{"compound": "NiCoGe2", "space_group": "Pmn21, no. 31", "method": "PBEsol", "volume per atom [Å^3/atom]": 12.9}
{"compound": "BAl3P4", "space_group": "Cc, no. 9", "method": "PET-OMat-S (machine-learned potential)", "volume per atom [Å^3/atom]": 18.3}
{"compound": "PtNiSi2", "space_group": "Pmn21", "method": "PBE", "volume per atom [Å^3/atom]": 13.9}
{"compound": "Na3Pb2", "space_group": "C2/m", "method": "LDA", "volume per atom [Å^3/atom]": 28.6}
{"compound": "GaInB2N4", "space_group": "Pm, no. 6", "method": "PBE", "volume per atom [Å^3/atom]": 9.4}
{"compound": "RuPt", "space_group": "P4/mmm", "method": "SCAN", "volume per atom [Å^3/atom]": 13.9}
{"compound": "Ga2La", "space_group": "P6/mmm, no. 191", "experimental value": "volume 23.72 Å³/atom (293 K, diffraction)", "method": "PBE", "volume per atom [Å^3/atom]": 24.3}
{"compound": "Ba2ZrSnO6", "space_group": "Fm-3m", "method": "PBE", "volume per atom [Å^3/atom]": 14.8}